Calculated properties

Calculations on the PbSe3 (001) surface in I4/mcm, no. 140 with r2SCAN+rVV10 yield a vacuum work function of 5.80 eV. When TlF (Pbcm) is measured, the volume is 21.68 Å³/atom (diffraction). Calculations on TlF in Pbcm, no. 57 with r2SCAN+rVV10 yield a volume of 20.4 Å³ per atom. Calculations on GaAs grown in a hydrogen ambient (10^−1 bar, 720 °C, anion share 0.5) with Zn at a doping level of 10^17.85 cm⁻³ and given a post-growth anneal at 400 °C with HSE (33% exact exchange) defect energies in mass action (remark: an upper limit) yield a log₁₀ of the charge carried by compensating defects in e per cm³ of 12. With VASP (PBEsol), we obtain for CuInSe2, doped with 10^18 cm⁻³ Zn, grown at 600 °C with anion share 1 and copper share 1 a log₁₀ of the free-hole density n_h in cm⁻³ of 20.86, an acceptor depth of 0.0386 eV, a log₁₀ of the charge carried by compensating defects in e per cm³ of 19.6 and a supersaturation of the dopant of -0.628 eV. Calculations on the Cu2NiSr3 (001) surface in C2/m, no. 12 with PET-MAD, on a structure that it relaxed and DFT didn't yield an E_ads(H) (MLIP relaxation and energy) of -0.54 eV, an E_ads(N) (MLIP relaxation and energy) of -0.63 eV and a hydrogen adsorption energy minus nitrogen adsorption energy with structures relaxed and evaluated by a machine-learning potential of 0.09 eV. Calculations on lanarkite (Pb2O5S) with HSE yield a calculated energy band gap of 4.30 eV. Calculations on MgTeO4 in Cmmm, no. 65 with r2SCAN+rVV10 yield a magnetic moment per atom of 0.00 μB/atom. With r²SCAN, we obtain for Mg2Zr in P4/nmm a volumetric mass density of 3.42 g/cm³, an energy relative to competing phases of 2 meV per atom, a cohesive energy per atom of 3.05 eV/atom and a D(E_F) of 0.45 per eV per atom. With r²SCAN, we obtain for ScCaO2Cl in C2/m, no. 12 a volume of 17.3 Å³ per atom. Calculations on LaBaNaCl6 in P3, no. 143 with HSE yield a calculated min. direct gap of 6.12 eV. Calculations on Pt/Pd/Ir(111), 150 °C with VASP (RPBE) yield a lowest ΔE for place exchange with the second layer of 0.02 eV, a desorption temperature (T_d) of 346 K and a CO surface coverage of 0.25 ML. Calculations on Ag4BaS3 in P-1, no. 2 with r2SCAN+rVV10 yield a volume of 23.0 Å³ per atom. With r2SCAN+rVV10, we obtain for matlockite-type PbIF a volumetric mass density of 7.43 g/cm³, an energy relative to competing phases of -15 meV per atom and a cohesive energy per atom of 3.50 eV/atom. Calculations on WCrO6 in P21, no. 4 with HSE yield a calculated min. direct gap of 3.24 eV. With r²SCAN, we obtain for the Sn2Pt2La (100) surface in P4/nmm, no. 129 a vacuum work function of 4.11 eV. With r²SCAN, we obtain for cubic AlCs3F6 a volumetric mass density of 4.51 g/cm³, an energy relative to competing phases of 9 meV per atom and a cohesive energy per atom of 4.50 eV/atom.